First-principles data

When W2MoCo3 in Pmm2 (-2.4% biaxial strain in the (010) plane) is calculated with r²SCAN, the longest distance from Mo to its first shell of neighbours is 2.858 Å and the strain normal to the (010) plane is 3.550 %.

When HgMnSeTe in #156 is calculated with LDA (remark: doubtful: it includes the strain energy of another functional's geometry), the formation energy is 0.1 eV per atom.

We ran PBEsol on Nb2TaV2Al in #12 and found that its volume is 16 Å³ per atom.

When Lu4ZrAg5 in P4/mmm (+5.4% shear strain between [001] and [110]) is calculated with LDA, the density of states within about 0.2 eV of the Fermi level is 0.785 states/eV per atom.

When V5RhGa2 in #115 is calculated with PBEsol, the volume is 13 Å³ per atom.

When BeAs2 in C2/c (-0.8% biaxial strain in the (001) plane) is calculated with PBEsol (remark: doubtful: the gap is so narrow that the bands may be inverted), the hole mass (harmonic mean over directions) is 0.160 m_e.

When CuTlSeS in #81 is calculated with PBEsol, the calculated band gap is 0.0 eV.

When InAl5P2As4 in #156 is calculated with HSE06, the lattice constant a is 4.011 Å, the lattice constant c is 19.70 Å, the density is 3.698 g/cm³, the mean distance to the nearest neighbour is 2.431 Å, the shortest distance from As to its first shell of neighbours is 2.438 Å and the longest distance from As to its first shell of neighbours is 2.626 Å.

When ZrSnSe2Te2 in #10 (at the lattice parameters of TiSnSe2Te2) is calculated with rVV10, the density of states within about 0.2 eV of the Fermi level is 0.492 states/eV per atom, the shear modulus (Hill average) is 13.11 GPa, the Young's modulus (Hill average) is 36.01 GPa and the Poisson's ratio (Hill average) is 0.374.

When CuCd2AlTe4 in #121 is calculated with GAM, the hole mass (harmonic mean over directions) is 0.207 m_e, the shear modulus (Hill average) is 15.99 GPa, the Young's modulus (Hill average) is 41.23 GPa, the elastic constant C11 is 46.38 GPa and the elastic constant C12 is 24.42 GPa.

We ran HSE06 on Na2MnS2 in #72 (at the lattice parameters of Na2CoS2) (remark: doubtful: it relaxed to a cell whose proportions differ from the given one's by over 8%) and found that its net magnetic moment is 1.0 μB per atom.

When Ti4Co3IrP4 in #215 (at the lattice parameters of Ti4Co3IrAs4) is calculated with GW (G₀W₀@HSE06), the calculated band gap is 1.6 eV.

We ran SevenNet-0 (machine-learned potential) on CoPtAgCu in #25 and found that its shear modulus (Hill average) is 22.33 GPa, its Young's modulus (Hill average) is 63.84 GPa, its Poisson's ratio (Hill average) is 0.429, its longitudinal speed of sound in a polycrystal is 3.828 km/s, its transverse speed of sound in a polycrystal is 1.347 km/s and its elastic Debye temperature is 187.6 K.

We ran PBEsol on Sr12Ag2MgIn in #65 and found that its formation energy is -0.1 eV per atom.

When Mo5Ru3Ni2 in #8 is calculated with r²SCAN, the volume is 14 Å³ per atom.

We ran PBEsol on HgPb3Se2Te2 in Cmmm (+2.4% biaxial strain in the (010) plane) and found that its calculated band gap is 0.0 eV.

We ran rVV10 on C2HCl5 in #62 and found that its volume is 21 Å³ per atom.

We ran PBEsol on A15 V3Co (+3% axial strain along [110] at fixed cross-section) and found that its energy relative to the unstrained cell is 12.32 meV/atom and its uniaxial stress, positive in tension is 10.52 GPa.

When NaSrGeNbO6 in #216 is calculated with mBJ, the calculated smallest direct gap is 3.975 eV.

We ran SOGGA on Ir2CoPdSi2 in #156 (biaxially strained by -3% in the (0001) plane) and found that its density of states within about 0.4 eV of the Fermi level is 0.623 states/eV per atom, its spin polarisation near the Fermi level is -27.78 %, its largest spin moment on one atom is 1.183 μB, its energy relative to the unstrained cell is 32.00 meV/atom and its mean in-plane stress, positive in tension is -12.98 GPa.

When Na3SbO4 in #218 is calculated with MACE-MPA-0 (machine-learned potential), the shear modulus (Hill average) is 17.73 GPa, the Young's modulus (Hill average) is 47.10 GPa, the elastic constant C11 is 97.28 GPa, the elastic constant C12 is 20.08 GPa, the elastic constant C44 is 9.89 GPa and the Poisson's ratio (Hill average) is 0.329.

When beta-WB (uniaxial [010] strain of +0.8%) is calculated with BEEF-vdW, the volume is 11 Å³ per atom. Experimentally, unstrained WB (I41/amd) has a volume of 10.27 Å³/atom (diffraction).

When SrCa3Cu4 in P3m1 (+2% uniaxial strain along [1-100]) is calculated with HSE06, the calculated band gap is 0.0 eV.

When Hg2Cd4S3Se3 in #156 (under an applied pressure of 3 GPa) is calculated with PBEsol, the volume is 25 Å³ per atom.

We ran r²SCAN on Sr2AgO2I in #166 and found that its hole mass (harmonic mean over directions) is 0.729 m_e and its median energy of the optical transitions is 7.213 eV.

We ran DD-PBE0 on ordered In0.25Ga0.25Al0.5N in #12 and found that its calculated smallest direct gap is 3.425 eV.

When ordered Sn0.5Si0.375Ge0.125 in #156 (biaxially strained by -0.75% in the (0001) plane) is calculated with HSE06, the strain normal to the (0001) plane is 0.284 %.

We ran TM on Ca2Sr2SiGe in P-4m2 and found that its volume is 33 Å³ per atom.

When Ca3Sc2O6 in #139 is calculated with MACE-MPA-0 (machine-learned potential) (remark: without LO-TO splitting), the highest zone-center phonon frequency is 710 cm⁻¹.

We ran r²SCAN on Ca3Sc3Sn2TaO14 in #150 and found that its hole mass (harmonic mean over directions) is 1.774 m_e.

We ran HSE06 on Na4Ba2SrCaBi4 in C2/m and found that its mean electron effective mass is 0.06 electron masses.

We ran LDA on B8 AlAs (under biaxial strain of +2% in the (0001) plane, other dimensions fixed) and found that its density of states within about 0.2 eV of the Fermi level is 0.195 states/eV per atom, its mean Fermi velocity is 7.053 10⁵ m/s, its energy relative to the unstrained cell is 8.429 meV/atom and its mean in-plane stress, positive in tension is 3.701 GPa.